Simulation summary

crystal & symmetry & measured & method & result \\
\hline
Sr₄V₂O₄(Se₂O₅)(SeO₃)₄ & Fdd2, #43 & band gap = 2.66 eV (powder, UV-vis diffuse reflectance) & DFT-HSE06 & theoretical least direct gap 4.15 eV; theoretical band gap with spin-orbit coupling 4.14 eV \\
La₄SbAsSe₂ & P2/m, #10 & - & r2SCAN+rVV10 & field gradient Vzz (Sb) 1.59 ×10²¹ V/m²; field gradient's asymmetry (Sb) 0.30; quadrupole coupling size (Sb) 20.8 MHz; highest NQR line (Sb) 6.14 MHz; field gradient Vzz (As) 1.13 ×10²¹ V/m²; field gradient's asymmetry (As) 0.07 \\
Pb₂OClF & Cmme, #67 & - & DFT-r2SCAN & electron density of states mass 0.38 m_e; effective density of conduction states at 300 K 5.9e+18 per cm³; distance to the next conduction band 0.77 eV; hole mass 2.1 m_e; hole density of states mass 5.2 m_e; effective density of valence states at 300 K 3e+20 per cm³ \\
FeRhAl₂ & P4/mmm, #123 & - & DFT-r2SCAN & plasma frequency 3.20 eV; rms Fermi velocity 3.53 ×10⁵ m/s; resistivity times mean free path 18.8 ×10⁻¹⁶ Ω m²; lowest plasma frequency 3.15 eV; highest plasma frequency 3.23 eV; resistivity times mean free path along best axis 17.4 ×10⁻¹⁶ Ω m² \\
TlMnGe₂Br₈ & P1̄, #2 & - & r2SCAN+U+rVV10 & magnetisation 0.13 T \\
AgSn₃Te₄ & I4/mmm, #139 & - & r2SCAN+rVV10 & states at the Fermi level 0.40 per eV per atom \\
LiAgH₂F₈ & P1̄, #2 & - & r2SCAN+rVV10 & energy of formation -1.5 eV/atom \\
LaAgGa & Pmma, #51 & - & DFT-r2SCAN & reflectance (450 nm) 48 %; reflectance (550 nm) 51 %; reflectance (633 nm) 48 %; reflectance (650 nm) 49 % \\
HfZn₃Ga₃ & R3̄m, #166 & - & DFT-r2SCAN & nearest neighbours (Hf–Ga) 2.75 Å; nearest neighbours (Zn–Zn) 2.75 Å \\
RhPd₂Zn₃ & P4/mmm, #123 & - & DFT-r2SCAN & interband ε2 (0.5 eV) 23; interband ε2 (0.75 eV) 23; interband ε2 (1 eV) 27; interband ε2 (1.25 eV) 26; interband ε2 (1.5 eV) 23; interband ε2 (2 eV) 16 \\
PaMo5O16 & P2 & - & r2SCAN+U shifted to the HSE06 gap & theoretical onset above band gap 0.15 eV; onset of direct absorption at 10 per μm 2.08 eV; efficiency of an ideal solar cell 0.5 μm thick by direct absorption 23.4 % \\
LaCu₄Zn₂ & I4/mmm, #139 & - & DFT-r2SCAN & width of hyperbolic range 0.00 eV; mean interband ε2 from 800 to 2500 nm 37 \\
Ba2AuGa & R3m & - & r2SCAN+rVV10 & site moments (Ga) 0.05 μB \\
C₁₀H₁₆ClNO & P2₁, #4 & - & r2SCAN+rVV10 & electrons per atom (filled shells, N 2p) 3.5; band centre from the valence band top (filled shells, N 2p) -7.15 eV; electrons per atom (filled shells, Cl 3p) 5.7; band centre from the valence band top (filled shells, Cl 3p) -0.93 eV \\
NiRuGe2 & Pmc21 & - & DFT-r2SCAN & energy of formation -0.3 eV/atom \\
K2TlCd2F7 & I4/mmm & - & DFT-r2SCAN & mean electron mass 0.68 m_e \\
Ni₄Pt₃ & Immm, #71 & - & DFT-r2SCAN & permittivity at 633 nm (ε1) -17; permittivity at 633 nm (ε2) 24 \\
C₁₈H₁₅ClN₂ & P1̄, #2 & - & r2SCAN+rVV10 & energy of formation 0.0 eV/atom \\
SrFeAuP & P4/nmm & - & DFT-r2SCAN & elastic constant (C11) 135 GPa; elastic constant (C12) 51.0 GPa; elastic constant (C13) 41.9 GPa; elastic constant (C33) 101 GPa; elastic constant (C44) 22.1 GPa; elastic constant (C66) 60.6 GPa \\
Hf₄CuSi₃ & Pmm2, #25 & - & DFT-r2SCAN & states at the Fermi level per eV per atom of its element (Hf 5d) 0.76; states at the Fermi level per eV per atom of its element (Cu 3d) 0.16; states at the Fermi level per eV per atom of its element (Si 3p) 0.094 \\
CrIrPt & I4mm, #107 & - & DFT-r2SCAN & theoretical band gap 0.0 eV \\
CaRh₂Si & P6₃/mmc, #194 & - & DFT-r2SCAN & width of hyperbolic range 0.00 eV; mean interband ε2 from 800 to 2500 nm 37 \\
V₄CrFe & P4/mmm, #123 & - & DFT-r2SCAN & permittivity at 633 nm (ε1) 2.7; permittivity at 633 nm (ε2) 26 \\
Sr₃Pd₆Ga₂ & Im3̄m, #229 & - & DFT-r2SCAN & states at the Fermi level 0.41 per eV per atom \\